Crystal & Space group & Case & Theory & Remark & Highest zone-center phonon [cm⁻¹] & observed \\
\hline
C₁₃H₉NSe & No. 19 & 1 GPa & rVV10 & without LO-TO splitting & 3145 & - \\
C₆H₈Cl₂N₂Ni & No. 13 & 4.5 GPa & r2SCAN+rVV10 & without LO-TO splitting & 3287 & - \\
Zr2Ti2BiSb & I4mm & - & SevenNet-0 (machine-learned potential) & without LO-TO splitting & 222 & - \\
ZnCuCoTi & No. 216 & - & HSEsol & without LO-TO splitting & 286 & - \\
AlRhMg₂ & No. 194 & - & hybrid DFT (HSE06) & without LO-TO splitting & 344 & - \\
PuAg₂Cl₆ & No. 12 & - & PET-OMat-S (machine-learned potential) & without LO-TO splitting & 271 & - \\
cubic perovskite TiSnO₃ & - & Pmmm initial structure & DFT (PBEsol) & without LO-TO splitting & 499 & TiSnO3 (R-3): highest zone-centre phonon = 706 cm⁻¹ (powder, 300 K, Raman) \\
C2H7ClN4O5 & P21/c & at 6 GPa & HSE06+D3(BJ) & without LO-TO splitting & 3717 & - \\